DFT results

In$_{2}$Al$_{2}$PSb$_{3}$ in P3m1 by DFT (PBEsol) -> bulk elastic modulus 51 GPa
ordered In$_{0.8}$Al$_{0.2}$As in I$\bar{4}$m2 by B3LYP -> calculated bandgap energy 0.94 eV
1T-VSe$_{2}$, [1$\bar{1}$00], [11$\bar{2}$0] shear strain component = +1.5% by r2SCAN+D3(BJ) -> lowest zone-centre optic mode frequency (negative when imaginary) 138.2 cm-1
Cd2Hg3Zn3Se8 in P3m1 by DFT (r2SCAN) -> atomic volume 26.7 Å³ per atom
OsHCl$_{6}$ in C2/m, pressure: 2 GPa by v2-sregTM -> magnetization M 0.00 Bohr magnetons per atom
KLiBe$_{2}$As$_{2}$ in P$\bar{3}$m1, using the KLiBe$_{2}$P$_{2}$ cell parameters by HSE12s -> calculated bandgap energy 1.73 eV
Mg4GeTe3S2 in Cm, on the lattice of Mg4GeSe3S2 by HSE12s -> calculated minimum vertical band gap 0.910 eV
Ti$_{2}$HfSn in Cmcm, using the Ti$_{2}$TaSn cell parameters by DFT (r2SCAN) -> D(E) averaged from about 0.2 eV below to about 0.2 eV above E$_{F}$ 0.582 states/eV per atom
Sr$_{2}$TeH$_{2}$ in I4/mmm by PET-MAD-S 1.6 (machine-learned potential) -> formation energy -1.22 eV/atom
NbW3S8 in C2/m by r2SCAN+D3(BJ) -> D$_{calc}$ 6.812 g/cm³, mean distance to the closest neighbouring atom 2.422 angstrom, a-axis length 11.25 angstrom, cell parameter along the b axis 6.495 angstrom, cell parameter along the c axis 8.230 angstrom, conventional unit cell angle β 133.1 degrees
SrMg$_{2}$PtPb in Fmm2 by N12 -> calculated bandgap energy 0.00 eV
Mo$_{6}$RuAlC$_{4}$ in P$\bar{6}$m2 by hybrid DFT (HSE06) -> D(E) averaged from about 0.4 eV below to about 0.4 eV above E$_{F}$ 0.521 states/eV per atom
Mn$_{3}$Ir in Pm$\bar{3}$n by SevenNet-0 (machine-learned potential) (remark: not the ground state; without LO-TO splitting) -> highest Γ-point phonon frequency 230 cm-1
Ti$_{4}$Co$_{7}$Ni in P2/m by PET-OMat-S (machine-learned potential) (remark: doubtful: the cell and its end members may not have kept one structure) -> ΔH$_{mix}$ relative to TiCo$_{2}$ (Fd$\bar{3}$m) and TiNi$_{2}$ (Fd$\bar{3}$m) 1.659 meV per atom
half-Heusler MgPtSb in F-43m by DFT (r2SCAN) (remark: without LO-TO splitting) -> highest Γ-point phonon frequency 239 cm-1
Ga$_{3}$PAsSb in Cm by DFT (r2SCAN) (remark: without LO-TO splitting) -> highest Γ-point phonon frequency 353 cm-1
LaRh$_{2}$Si$_{2}$P in I4/mmm by MACE-MPA-0 (machine-learned potential) -> C44 22.51 GPa, ν$_{H}$ 0.317
K2RbBiF6 in R3 by DFT-LDA -> atomic volume 19.4 Å³ per atom
ceria (CeO$_{2}$) in Fm$\bar{3}$m, +0.5% isotropic strain within the (111) plane by hybrid DFT (HSE06) (remark: without LO-TO splitting) -> highest Γ-point phonon frequency 449 cm-1; vs measured: unstrained CeO2 (cubic fluorite, Fm-3m): highest zone-centre phonon 462 cm⁻¹ (powder, Raman spectroscopy)
HfTiZn in P4/nmm by DFT (PBEsol) -> C33 147.7 GPa, C44 30.05 GPa, ν$_{H}$ 0.402
BaClBr in R-3m by hybrid DFT (HSE06) (remark: without LO-TO splitting) -> highest Γ-point phonon frequency 153 cm-1
CdZn3O4 in R3m by PET-MAD-S 1.6 (machine-learned potential) -> atomic volume 12.8 Å³ per atom
Mg$_{2}$SnS$_{3}$O in Cm, [001], [010] shear strain component = +1.8% by hybrid DFT (HSE06) -> mean distance to the closest neighbouring atom 2.233 angstrom, shortest center-to-vertex distance in the Sn coordination polyhedron 2.172 angstrom, longest Sn–neighbour distance in the first coordination sphere 2.194 angstrom
CsRbLi$_{2}$I$_{4}$ in Imm2, -1% isotropic strain within the (100) plane by DFT (PBEsol) (remark: without LO-TO splitting) -> highest Γ-point phonon frequency 330 cm-1
Pd$_{2}$Te$_{2}$IBr$_{3}$ in Pm by r2SCAN+rVV10 (remark: without LO-TO splitting) -> highest Γ-point phonon frequency 219 cm-1
ordered Zn$_{0.75}$Cd$_{0.25}$Sb$_{2}$ in P1 by DFT (r2SCAN) -> directionally averaged hole effective mass (harmonic mean) 0.398 m_e, ω$_{max}$(Γ) of the simulation cell 201.6 cm-1, ΔH$_{mix}$ relative to ZnSb$_{2}$ (Pna21) and CdSb$_{2}$ (Pna21) 5.804 meV per atom
YClBr$_{2}$ in C2/m by HISS -> calculated bandgap energy 5.82 eV
FrNa$_{2}$AsS$_{4}$ in I$\bar{4}$2m by DFT (r2SCAN) (remark: without LO-TO splitting) -> highest Γ-point phonon frequency 402 cm-1
BaSrZn in F$\bar{4}$3m by rSCAN -> D(E) averaged from about 0.2 eV below to about 0.2 eV above E$_{F}$ 1.432 states/eV per atom, average v$_{F}$ 2.888 10⁵ m/s
BaB2SiS6 in P1 by G0W0+BSE -> BSE refractive index at 589 nm 2.462
Mg4PdIn in I422 by DFT (r2SCAN) -> atomic volume 20.9 Å³ per atom
La$_{3}$YSc$_{4}$S$_{12}$ in Pm by vdW-DF2 -> calculated bandgap energy 1.72 eV